compound; symmetry; case; functional; remark; result; experiment
CdZn5Te6; P3m1; -; WC; doubtful: it includes the strain energy of another functional's geometry; formation energy from the elements -0.38 eV/atom; -
Rb2NaTlI4; P2/m; -; SevenNet-0+D3(BJ) (machine-learned potential); -; bulk modulus B_0 13 GPa; -
IrRh3In4; Im-3m; -; TM; -; formation energy from the elements -0.43 eV/atom; -
MoRh2Cu; I4/mmm; -; DFT-r2SCAN; -; Debye characteristic temperature from elastic data 430.6 K; -
BaSr2In3Sn3H3; R3; -; DFT-HSE06; -; theoretical minimum vertical band gap 1.026 eV; -
HfZr2TiN4; Cmmm; -; HISS; -; DOS near E_F (about ±0.2 eV) 0.262 states/eV per atom; -
Mg2PtAg; Fm-3m; -; BEEF-vdW; -; formation energy from the elements -0.57 eV/atom; -
K4Br2IClF4; Amm2; -; DFT-PBEsol; -; "min. optical phonon freq. at Γ (imag. as negative) 34.05 cm^-1; average electronic part of the relative permittivity 2.833; orientationally averaged refractive index in the long-wavelength limit 1.683"; -
Ag4Se3; I41/amd; -; DFT (LDA); -; DOS near E_F (about ±0.4 eV) 0.363 states/eV per atom; -
orthorhombic lanthanum tantalate; -; -; DFT-r2SCAN; -; volume 13.7 Å³/atom; volume 13.63 Å³/atom (diffraction)
HfMoS3Te; P3m1; -; BEEF-vdW; -; volume 22.8 Å³/atom; -
La6As2SbBi3; C2/m; P = 3 GPa; DFT (LDA); -; DOS near E_F (about ±0.4 eV) 0.235 states/eV per atom; -
BaSrF2; R-3m; -; DFT-PBEsol; -; Debye characteristic temperature from elastic data 222.9 K; -
SrNiTeO6; P312; -; DFT (LDA); -; formation energy from the elements -1.77 eV/atom; -
ordered Cs0.5K0.5H; R3m; -; LMBJ; -; harmonic mean of the directional hole effective masses 1.570 m_0; -
MnFe2Co3; P4/mmm; -; DFT-HSE06; -; formation energy from the elements -0.34 eV/atom; -
Y3CuAl3Ge2; P-62m; -; DFT-PBEsol; -; "min. optical phonon freq. at Γ (imag. as negative) 110.8 cm^-1; basal-plane ρ_e-ph at 300 K 35.08 μΩ-cm; c-axis electron-phonon resistivity at 300 K 47.31 μΩ-cm; electron-phonon coupling parameter 0.397; conduction-electron mean free path at 300 K 5.702 nm"; -
La2RuC; Immm; -; mBEEF; doubtful: it includes the strain energy of another functional's geometry; formation energy from the elements -0.27 eV/atom; -
SrMg2As2O8; R-3; -; r2SCAN+D3(BJ); -; "average electronic part of the relative permittivity 3.043; orientationally averaged refractive index in the long-wavelength limit 1.744; double refraction (n_e − n_o) -0.015"; -
HfCl2Br2; P2/c; -; DFT (LDA); -; theoretical band gap 3.36 eV; -
MgCd2S2Te; P3m1; +1.5% isotropic strain within the (0001) plane; DFT-HSE06; without LO-TO splitting; highest Γ-point phonon frequency 301 cm^-1; -
Be2Zn3S4Te; R3m; -; DFT-PBEsol; -; total (electronic + ionic) dielectric constant 8.8; -
bismuth sulfide; P21/c; -; DFT (LDA); -; volume 24.0 Å³/atom; Bi2S3 (Pnma): volume 25.11 Å³/atom (diffraction)
CsGaF4; P4/mmm; -; DD-RSH-CAM; -; theoretical band gap 11.75 eV; -
barium iron tantalate; Fm-3m; lattice parameters set to Ba2AlTaO6 values; DFT-HSE06; -; maximum spin magnetic moment on a single atom 4.182 μB; -
YLaNi4Ga2; P-6m2; -; DFT-PBEsol; -; volume 16.8 Å³/atom; -
FrRuF6; R-3m; -; DFT-r2SCAN; -; min. optical phonon freq. at Γ (imag. as negative) -33.80 cm^-1; -
RbInSe; Cmcm; +2% uniaxial strain along [010]; DFT-PBEsol; -; "E(ε) − E(0) 1.534 meV per atom; applied uniaxial stress (σ > 0 for tension) 0.713 GPa"; -
Ag2NiSi; P63/mmc; -; r2SCAN+rVV10; -; DOS near E_F (about ±0.2 eV) 0.443 states/eV per atom; -
La2AgSi3; P-6m2; -; PET-OMat-S (machine-learned potential); -; "polycrystalline shear modulus in the Voigt-Reuss-Hill approximation 37.84 GPa; Young's modulus E in the Hill approximation 97.40 GPa; second-order elastic constant C11 123.7 GPa; second-order elastic constant C12 64.45 GPa; second-order elastic constant C13 49.65 GPa; second-order elastic constant C33 113.8 GPa"; -
Pd3Cd2; I4/mmm; -; DFT-HSE06; -; min. optical phonon freq. at Γ (imag. as negative) 91.35 cm^-1; -
La2AgIn3; P3m1; at 3 GPa; DFT-PBEsol; -; theoretical band gap 0.00 eV; -